DFT results

## CuGaAl4Se8 (P-42m)
DFT (r2SCAN) results
bulk elastic modulus: 46 GPa

## orthorhombic Ba2BiSn2 (Cmmm)
r2SCAN+rVV10 results
bulk elastic modulus: 35 GPa

## tetragonal Cu3Pt4Si (I4/mmm)
DFT (r2SCAN) results
bulk elastic modulus: 221 GPa

## hexagonal FeO3Tm (P63cm)
r2SCAN+U results
bulk elastic modulus: 181 GPa

## tetragonal ordered Ge0.5Si0.5O2 (I-4)
DFT (r2SCAN) results
bulk elastic modulus: 28 GPa

## triclinic C5H5N2NaO4 (P-1)
r2SCAN+rVV10 results
bulk elastic modulus: 22 GPa

## La6IrSe5 (C2/m)
r2SCAN+rVV10 results
bulk elastic modulus: 66 GPa

## monoclinic Bi2CaO4 (C2/m)
DFT (r2SCAN) results
bulk elastic modulus: 50 GPa

## orthorhombic S4Tl3U (Cmmm)
r2SCAN+rVV10 results
bulk elastic modulus: 38 GPa

## C14H14BrFO (P1)
r2SCAN+rVV10 results
bulk elastic modulus: 13 GPa

## monoclinic Ca3Ge3Zn (C2/m)
DFT (r2SCAN) results
bulk elastic modulus: 54 GPa

## trigonal S (P3221)
r2SCAN+rVV10 results
bulk elastic modulus: 19 GPa
observed: S (Fddd): bulk modulus = 7.61 GPa (298 K)

## orthorhombic NbO6RbTe (Imma)
DFT (r2SCAN) results
bulk elastic modulus: 124 GPa

## trigonal As2CNZr4 (P-3m1)
DFT (r2SCAN) results
bulk elastic modulus: 174 GPa

## B-Gd2O3
DFT (r2SCAN) results
bulk elastic modulus: 146 GPa
observed: bulk modulus = 147 GPa (powder, pressure-volume equation of state)

## tetragonal Mg2ScSn (P4/mmm)
DFT (r2SCAN) results
bulk elastic modulus: 61 GPa

## perovskite GdInO3
DFT (r2SCAN) results
bulk elastic modulus: 165 GPa

## tetragonal Cu2YZr (P4/mmm)
DFT (r2SCAN) results
bulk elastic modulus: 94 GPa

## orthorhombic AgAu2Sr2 (Immm)
DFT (r2SCAN) results
bulk elastic modulus: 51 GPa

## monoclinic Ag2La8Rh (C2/m)
DFT (r2SCAN) results
bulk elastic modulus: 35 GPa

## hexagonal Ag2CaZn3 (P6/mmm)
DFT (r2SCAN) results
bulk elastic modulus: 76 GPa

## tetragonal Ge2Ho2Mg (P4/mbm)
DFT (r2SCAN) results
bulk elastic modulus: 81 GPa

## rhombohedral Mo2Ta2W3 (R-3m)
DFT (r2SCAN) results
bulk elastic modulus: 274 GPa

## Zr2Zn2GaAl (P-6m2)
DFT (r2SCAN) results
bulk elastic modulus: 119 GPa

## orthorhombic Ga6Hf3Mn2 (Pmmn)
DFT (r2SCAN) results
bulk elastic modulus: 111 GPa

## Co4GaAl3 (Pmmm)
DFT (r2SCAN) results
bulk elastic modulus: 175 GPa

## hexagonal Cu2In3Zr3 (P-62m)
DFT (r2SCAN) results
bulk elastic modulus: 109 GPa

## Sr6AlSb2 (P-62m)
r2SCAN+rVV10 results
bulk elastic modulus: 29 GPa

## hexagonal Ir3VZr2 (P63/mmc)
DFT (r2SCAN) results
bulk elastic modulus: 239 GPa

## ZrRu2 (P63/mmc)
DFT (r2SCAN) results
bulk elastic modulus: 233 GPa

## tetragonal Al4Ca2Pt3Zn (P-4m2)
DFT (r2SCAN) results
bulk elastic modulus: 102 GPa

## orthorhombic AuYbZn (Pnma)
DFT (r2SCAN) results
bulk elastic modulus: 78 GPa